Q: What does mBEEF give for Mo₂ZnC (R3̄m, #166) (using the Cr₂ZnC cell parameters)?
A: The mean density of states in a window of roughly ±0.2 eV centred on E_F is 0.541 states/eV per atom and the mean Fermi velocity ⟨v_F⟩ is 4.736 10⁵ m/s.

Q: What does SOGGA give for SbNiCl6 (R-3) (at 3 GPa)?
A: The mean density of states in a window of roughly ±0.2 eV centred on E_F is 0.350 states/eV per atom, the DOS spin polarization near E_F is -33.12 % and the largest atomic spin magnetic moment is 1.166 μB.

Task: estimate the r²SCAN-L result for Co₂Zn₂GaSn (Amm2, #38).
Answer: mean density of states in a window of roughly ±0.2 eV centred on E_F 0.545 states/eV per atom

Q: What does LDA give for V₃Mo₃Si₂ (R32, #155) ([11̄00]–[0001] shear strain: +5.4%)?
A: The mean density of states in a window of roughly ±0.2 eV centred on E_F is 0.417 states/eV per atom.

Task: estimate the LDA result for Ti₆NiAl (Pm3̄, #200) (+1% (001) biaxial strain).
Answer: mean density of states in a window of roughly ±0.2 eV centred on E_F 1.324 states/eV per atom, strain energy 1.280 meV per atom and avg. in-plane stress (+ = tension) 2.308 GPa

Q: What does PBEsol give for Ba₂FePbF₆ (P4/mmm, #123) (using the Ba₂FePbO₆ cell parameters)?
A: The mean density of states in a window of roughly ±0.2 eV centred on E_F is 0.614 states/eV per atom, the DOS spin polarization near E_F is -66.75 % and the largest atomic spin magnetic moment is 2.786 μB.

Task: estimate the HSE06 result for B2 RuAl (Pm-3m) (+4.5% shear strain between [001] and [110]).
Answer: mean density of states in a window of roughly ±0.2 eV centred on E_F 0.627 states/eV per atom, mean Fermi velocity ⟨v_F⟩ 6.653 10⁵ m/s, strain energy 12.11 meV per atom and shear stress τ 6.337 GPa

Task: estimate the LAK result for Sr₂TiNbO₆ (Fm3̄m, #225).
Answer: mean density of states in a window of roughly ±0.2 eV centred on E_F 0.219 states/eV per atom

Task: estimate the LDA result for Ta₃MoC₄ (Pm3̄m, #221).
Answer: mean density of states in a window of roughly ±0.2 eV centred on E_F 0.413 states/eV per atom

Task: estimate the vdW-DF-C09 result for Sn₄C₃O (R3̄m, #166).
Answer: mean density of states in a window of roughly ±0.2 eV centred on E_F 0.219 states/eV per atom

Q: What does MS1 give for Sr2PtI (P21/m)?
A: The mean density of states in a window of roughly ±0.2 eV centred on E_F is 0.396 states/eV per atom.

Task: estimate the PBEsol result for CeCoNiAs₂ (P4/nmm, #129).
Answer: mean density of states in a window of roughly ±0.2 eV centred on E_F 0.807 states/eV per atom

Q: What does HSE06 give for MnMoP₂ (P6₃/mmc, #194)?
A: The mean density of states in a window of roughly ±0.2 eV centred on E_F is 0.129 states/eV per atom, the DOS spin polarization near E_F is -3.39 % and the largest atomic spin magnetic moment is 4.390 μB.

Q: What does PBEsol+SOC give for Ti₄RuAu (P4/mmm, #123)?
A: The mean density of states in a window of roughly ±0.2 eV centred on E_F is 0.653 states/eV per atom.

Task: estimate the LAK result for Zn₆Sn (R3̄m, #166).
Answer: mean density of states in a window of roughly ±0.2 eV centred on E_F 0.269 states/eV per atom

Task: estimate the r2SCAN result for MnPt₃Ni₄ (P4/mmm, #123) (-1% (001) biaxial strain) (remark: not the ground state).
Answer: mean density of states in a window of roughly ±0.2 eV centred on E_F 0.796 states/eV per atom, DOS spin polarization near E_F -55.42 %, largest atomic spin magnetic moment 3.784 μB, element-resolved orbital moment for the most magnetic element 0.010 μB, strain energy 1.630 meV per atom and avg. in-plane stress (+ = tension) -2.057 GPa

Task: estimate the r2SCAN result for BaCu2InSe3S (Cm) (-3% uniaxial strain along [010]).
Answer: mean density of states in a window of roughly ±0.2 eV centred on E_F 0.406 states/eV per atom, strain energy 4.809 meV per atom and uniaxial stress σ (positive in tension) -1.964 GPa

Q: What does HSE06 give for Zr₃O (R3̄c, #167) (uniaxial strain ε = +1.5% along [112̄0])?
A: The mean density of states in a window of roughly ±0.2 eV centred on E_F is 0.264 states/eV per atom, the strain energy is 2.078 meV per atom and the uniaxial stress σ (positive in tension) is 2.534 GPa.

Task: estimate the HSE06 result for Hg₃PdGa₂Al₃ (P6̄2m, #189) (using the Mg₃PdGa₂Al₃ cell parameters).
Answer: mean density of states in a window of roughly ±0.2 eV centred on E_F 0.315 states/eV per atom, elastic stiffness coefficient c11 106.8 GPa, elastic stiffness coefficient c12 110.7 GPa, elastic stiffness coefficient c13 92.71 GPa, elastic stiffness coefficient c33 101.2 GPa and elastic stiffness coefficient c44 -8.86 GPa

Task: estimate the HSE06 result for ZrVCu₂Ga₄ (P4mm, #99) (uniaxial strain ε = +1.5% along [100]).
Answer: mean density of states in a window of roughly ±0.2 eV centred on E_F 0.390 states/eV per atom, strain energy 1.599 meV per atom and uniaxial stress σ (positive in tension) 2.189 GPa

Q: What does r2SCAN give for ZrCo₃Al₂ (P4/mmm, #123)?
A: The mean density of states in a window of roughly ±0.2 eV centred on E_F is 0.507 states/eV per atom, the VRH shear modulus G is 95.90 GPa, the VRH-averaged elastic modulus E is 244.4 GPa, the elastic stiffness coefficient c11 is 322.9 GPa, the elastic stiffness coefficient c12 is 83.71 GPa and the elastic stiffness coefficient c13 is 126.0 GPa.

Task: estimate the PBEsol result for K₂TaBr₆ (Fm3̄m, #225).
Answer: mean density of states in a window of roughly ±0.2 eV centred on E_F 0.855 states/eV per atom

Q: What does PBEsol+SOC give for L21 MnCo₂Sn (+1.5% (111) biaxial strain)?
A: The mean density of states in a window of roughly ±0.2 eV centred on E_F is 0.331 states/eV per atom, the largest atomic spin magnetic moment is 3.158 μB and the magnitude of the largest atomic orbital magnetic moment is 0.035 μB.
As measured, unstrained MnCo2Sn (L2_1, Fm-3m) has an ordered moment of 4 μB (for Mn).

Task: estimate the WC result for L12 Fe₃Ge.
Answer: mean density of states in a window of roughly ±0.2 eV centred on E_F 0.768 states/eV per atom, mean Fermi velocity ⟨v_F⟩ 2.352 10⁵ m/s, DOS spin polarization near E_F -61.11 % and largest atomic spin magnetic moment 2.110 μB
Experimentally, it has an ordered moment of 2.2 μB (for Fe, magnetization and Mossbauer spectroscopy).

Task: estimate the BLYP result for Sr₂Sn₂Bi (Cmmm, #65).
Answer: mean density of states in a window of roughly ±0.2 eV centred on E_F 0.375 states/eV per atom

Task: estimate the rev-vdW-DF2 result for D022 NbAl3 (I4/mmm) (+2.25% shear strain between [100] and [001]).
Answer: mean density of states in a window of roughly ±0.2 eV centred on E_F 0.163 states/eV per atom, mean Fermi velocity ⟨v_F⟩ 2.863 10⁵ m/s, strain energy 2.572 meV per atom and shear stress τ 2.288 GPa

Q: What does HSE06 give for Ag₇Cd (Fm3̄m, #225) (using the Ag₇In cell parameters)?
A: The mean density of states in a window of roughly ±0.2 eV centred on E_F is 0.259 states/eV per atom and the elastic stiffness coefficient c12 is 79.78 GPa.

Task: estimate the PBEsol+SOC result for iron(III) sulfide (R3̄c, #167).
Answer: mean density of states in a window of roughly ±0.2 eV centred on E_F 0.648 states/eV per atom

Q: What does LDA give for Cu2MoBr6 (R-3)?
A: The mean density of states in a window of roughly ±0.2 eV centred on E_F is 0.483 states/eV per atom, the DOS spin polarization near E_F is 99.86 % and the largest atomic spin magnetic moment is 1.699 μB.

Task: estimate the PBEsol result for AgAu₂CuIn₂ (P3m1, #156) (using the NiAu₂CuIn₂ cell parameters).
Answer: mean density of states in a window of roughly ±0.2 eV centred on E_F 0.232 states/eV per atom

Task: estimate the PBEsol+SOC result for Pt5CuAl4 (P4/mmm).
Answer: mean density of states in a window of roughly ±0.2 eV centred on E_F 0.264 states/eV per atom

Q: What does PBEsol give for Ir₃Ni₂ (R3̄m, #166)?
A: The mean density of states in a window of roughly ±0.2 eV centred on E_F is 1.433 states/eV per atom, the DOS spin polarization near E_F is -8.18 % and the largest atomic spin magnetic moment is 0.174 μB.